Ca₃GeF₂ in #63, constrained to the Ca₃SnF₂ lattice by r²SCAN -> average nearest-neighbor distance ⟨dNN⟩ 2.471 Å, mean distance between the germanium site and the 8 closest atoms 3.365 Å
CaCAs₂ in #166 by MS2 -> formation enthalpy 0.27 eV/atom
ordered In₀.₅Al₀.₅N in #31 by r²SCAN -> volume 12.7 A^3/atom
Ge3SnO8 in P2/m by TASK -> computed smallest direct gap 2.753 eV
half-Heusler ScPdSb in F-43m, +1% biaxial strain in the (001) plane by DFT-LDA -> computed smallest direct gap 1.216 eV
Mg6AlGa in P4/mmm by LAK -> N(E) within ~0.2 eV of EF 0.387 states/eV per atom
weberite-type La3TaO7 in Cmcm, +1% uniaxial strain along [100] by HSE -> computed energy band gap 5.03 eV [experiment: unstrained La3TaO7 (orthorhombic weberite, Cmcm): band gap = 4.6 eV]
LuIn₂Al in #123 by GGA-PBEsol -> bulk resistivity at room temperature 11.3 μΩ-cm
NiCoO₂ in #166, (0001) biaxial strain, ε = +3.6% by HSE -> lowest optical phonon frequency at Γ (imaginary shown as negative) 201.2 1/cm
NaLi₂VO₄ in #121 by BLYP -> mean electronic dielectric constant ε∞ 3.124, static refractive index n(0) averaged over directions 1.768, birefringence (ne − no) 0.031
elpasolite Cs2NaYF6 in Fm-3m by SevenNet-l3i5 (machine-learned potential) -> volume 19.5 A^3/atom
Ca₂PdAuP₂ in #187 by MACE-MPA-0 (machine-learned potential) -> volume 20.4 A^3/atom
Ti₃VC₂N₂ in #65 by GFN1-xTB (tight binding) -> Hill shear modulus 128.4 GPa, Young's modulus (Voigt–Reuss–Hill average) 329.0 GPa, Voigt-Reuss-Hill Poisson ratio ν_VRH 0.281, isotropic aggregate VP 8.559 km s⁻¹, aggregate shear-wave velocity VS 4.724 km s⁻¹, Debye temperature from elastic wave velocities 756.5 K
Nb₃W₅ in #119 by GGA-PBEsol -> volume 16.2 A^3/atom
NaMg₂InSeS₃ in #8 by GGA-PBEsol -> conduction-band effective mass 0.25 mₑ
ordered In₀.₅Al₀.₅P₀.₅As₀.₅ in #156, pressurized to 3 GPa by GGA-PBEsol -> computed smallest direct gap 1.388 eV
Zr₄InB₂Se in #187, constrained to the Zr₄InC₂Se lattice by HSE -> computed energy band gap 0.00 eV
TiMoS₃Se in #156 by HSE06+D3(BJ) -> formation enthalpy -1.16 eV/atom
Ag₃AuS₂ in #155 by PET-OMat-S (machine-learned potential) -> volume 24.7 A^3/atom [experiment: Ag3AuS2 (P4132): volume = 19.13 Å³/atom (diffraction)]
PtAsTe in #31 by r²SCAN -> N(E) within ~0.2 eV of EF 0.498 states/eV per atom
NaBaAgSnTeS₃ in #1 by r²SCAN -> conduction-band effective mass 0.33 mₑ
Ga₃P₂As in #119 by r²SCAN -> volume 21.0 A^3/atom
Li2SOH2 in Pmn21 by DFT-LDA (remark: doubtful: it includes the strain energy of another functional's geometry) -> energy of mixing ΔE_mix (reference states: LiOH and LiSH, both in space group Ama2) 23.61 meV per atom
ordered TaSi₀.₅Ge₀.₅ in #65 by r²SCAN -> formation enthalpy -0.14 eV/atom
AgCd₂AlTe₄ in #121, pressurized to 3 GPa by GGA-PBEsol -> lowest optical phonon frequency at Γ (imaginary shown as negative) 22.16 1/cm
B₅N₄P in #119 by SevenNet-l3i5 (machine-learned potential) (remark: doubtful: it relaxed to a cell whose proportions differ from the given one's by over 8%) -> volume 6.8 A^3/atom
Ti3NbC4 in R-3m by GGA-PBEsol -> formation enthalpy -0.87 eV/atom
TaNiSi in #216, pressurized to 5 GPa by WC -> computed energy band gap 0.00 eV
V₂Pt₃Zn in #123, +1.5% axial strain in the [001] direction by r²SCAN -> lowest optical phonon frequency at Γ (imaginary shown as negative) 62.25 1/cm
Hf2CSe in P63/mmc by r²SCAN -> N(E) within ~0.2 eV of EF 0.171 states/eV per atom
ReAlGe in #129 by PET-OMAD-S (machine-learned potential) -> C44 148.2 GPa, Voigt-Reuss-Hill Poisson ratio ν_VRH 0.212, isotropic aggregate VP 5.775 km s⁻¹, aggregate shear-wave velocity VS 3.490 km s⁻¹, Debye temperature from elastic wave velocities 473.7 K
Ba₂Bi₂O₂S₃ in #12 by optB88-vdW -> volume 25.7 A^3/atom